Simulation summary

With PBE+U, we obtain for Cs₆FeNiO₅ (space group Cm) a mean atomic volume of 27 Å3/atom.
Calculations on zinc-blende gallium bismuthide (under biaxial strain of -3% in the (110) plane) with PBE yield a mean atomic volume of 32 Å3/atom.
Calculations on InAlO₂ (space group R3m) (under 4.5 GPa pressure) with PET-OMat-S (machine-learned potential) yield a mean atomic volume of 12 Å3/atom.
With PET-OMAD-S (machine-learned potential), we obtain for TaMoN₂ (space group Imm2) a mean atomic volume of 10 Å3/atom.
With PBE, we obtain for Hf₄CoP (space group P4/mcc) a mean atomic volume of 18 Å3/atom.
With MACE-MPA-0 (machine-learned potential), we obtain for Li₂NbOsS₆ (space group R3̄) a mean atomic volume of 18 Å3/atom.
With PBEsol, we obtain for NiSi (space group Pmmn) (-1.2% biaxial strain in the (100) plane) a mean atomic volume of 11 Å3/atom. As measured, unstrained NiSi (Pnma) has a volume of 12.10 Å³/atom (diffraction).
With PBE, we obtain for Ge₇Si (space group P3m1) (under biaxial strain of -1% in the (0001) plane) a mean atomic volume of 23 Å3/atom.
With LDA, we obtain for Ti₂Ag (space group I4/mmm) (under 1.5 GPa pressure) a mean atomic volume of 16 Å3/atom.
With PBE+U, we obtain for Sr₂Co₂Zn₅F₁₈ (space group P1̄) a mean atomic volume of 13 Å3/atom.
With PET-OMAD-S (machine-learned potential), we obtain for In2GaAlSb4 (space group Pm) (-0.8% biaxial strain in the (100) plane) a mean atomic volume of 31 Å3/atom.
Calculations on Ga₃Sn (space group Cm) with MACE-MPA-0 (machine-learned potential) yield a mean atomic volume of 23 Å3/atom.